Computed values

zinc telluride, under 4 GPa | r²SCAN | average volume per atom 26 Å³/atom [measured: ZnTe (F-43m) at ambient pressure: volume = 28.22 Å³/atom (diffraction)]
alpha-germanium nitride | PET-OMat-S+D3(BJ) (machine-learned potential) | average volume per atom 13 Å³/atom
trigonal Zn5Mg3O8 in P3m1, ordered P3m1 structure with 25% unlike-atom pairs | MACE-MPA-0+D3(BJ) (machine-learned potential) | average volume per atom 12 Å³/atom
tetragonal NaCdO2 in P4/mmm | GGA-PBE | average volume per atom 13 Å³/atom
hexagonal ZrBe5 in P6/mmm | PET-MAD-S 1.6 (machine-learned potential) | average volume per atom 10 Å³/atom
TiMn2 in P63/mmc | GGA-PBE | average volume per atom 13 Å³/atom [measured: volume = 13.27 Å³/atom (diffraction)]
hexagonal B2NSb in P-6m2 | r2SCAN+rVV10 | average volume per atom 16 Å³/atom
In2GaPSb2 in I-4m2, +1% uniaxial strain along [001] | r²SCAN | average volume per atom 30 Å³/atom
orthorhombic Ge3Si5 in Cmm2, uniaxial [010] strain of -0.8% | MACE-MPA-0 (machine-learned potential) | average volume per atom 21 Å³/atom
rhombohedral Tl2Li4CS in R-3m | AM05 | average volume per atom 18 Å³/atom
wurtzite cadmium telluride in P63mc, uniaxial [0001] strain of -1.5% | GGA-PBEsol | average volume per atom 34 Å³/atom [measured: unstrained CdTe (F-43m): volume = 34.01 Å³/atom (diffraction)]
Ga2Te3 in Cc | GGA-PBE | average volume per atom 33 Å³/atom
tetragonal NbTaN2 in P4/mmm | revTPSS | average volume per atom 11 Å³/atom
tetragonal cupric oxide in P42/mmc, uniaxial [001] strain of -1.2% | DFT-LDA | average volume per atom 10 Å³/atom [measured: unstrained CuO (C2/c): volume = 10.13 Å³/atom (diffraction)]
orthorhombic nickel monosilicide in Pmmn, -2.4% (100) biaxial strain | GGA-PBEsol | average volume per atom 11 Å³/atom [measured: unstrained NiSi (Pnma): volume = 12.10 Å³/atom (diffraction)]
rutile magnesium fluoride | DFT-LDA | average volume per atom 11 Å³/atom [measured: volume = 10.88 Å³/atom (diffraction)]
orthorhombic Mg2LiNaF6 in Amm2, under 2.5 GPa | r²SCAN | average volume per atom 10 Å³/atom
beta-cobalt | DFT-LDA | average volume per atom 10 Å³/atom [measured: volume = 11.13 Å³/atom (291 K, diffraction)]
hexagonal Sn3CuAu2 in P63/mmc | PET-MAD-S 1.6 (machine-learned potential) | average volume per atom 21 Å³/atom
trigonal ZnMgO2 in P3m1, +1.6% (0001) biaxial strain | RPBE | average volume per atom 13 Å³/atom
EuH2 in P42/mnm | MACE-MPA-0 (machine-learned potential) | average volume per atom 17 Å³/atom [measured: EuH2 (Pnma): volume = 14.20 Å³/atom (diffraction)]
TaWGe2Si2 in C2 | GGA-PBE | average volume per atom 15 Å³/atom
Zr3CN2 in P-3m1 | GGA-PBEsol | average volume per atom 12 Å³/atom
trigonal MoSSe in P-3m1 | PBE+D3(BJ) | average volume per atom 18 Å³/atom
tetragonal Pd4Se in P-421c | PET-OMAD-S (machine-learned potential) | average volume per atom 15 Å³/atom
rhombohedral Sn3TiS8 in R-3m | r²SCAN | average volume per atom 23 Å³/atom
orthorhombic Ru2RbGe2 in Fddd, +2% (100) biaxial strain | PET-MAD-S 1.6 (machine-learned potential) | average volume per atom 22 Å³/atom
monoclinic lithium tantalate in P21/c | PET-MAD-S 1.6 (machine-learned potential) | average volume per atom 12 Å³/atom [measured: LiTaO3 (R3c): volume = 10.57 Å³/atom (293 K, diffraction)]
monoclinic WHfO5 in Pm, +2% (100) biaxial strain | GGA-PBE | average volume per atom 14 Å³/atom
SnHgSe2 in Cm, +1% biaxial strain in the (001) plane | PET-OMat-S+D3(BJ) (machine-learned potential) | average volume per atom 26 Å³/atom
orthorhombic TiSc2O5 in Cmc21 | rigid-ion Morse (force field) | average volume per atom 13 Å³/atom
trigonal Sn7Si in P3m1, -0.75% (10-10) biaxial strain | r2SCAN+D3(BJ)-ATM | average volume per atom 33 Å³/atom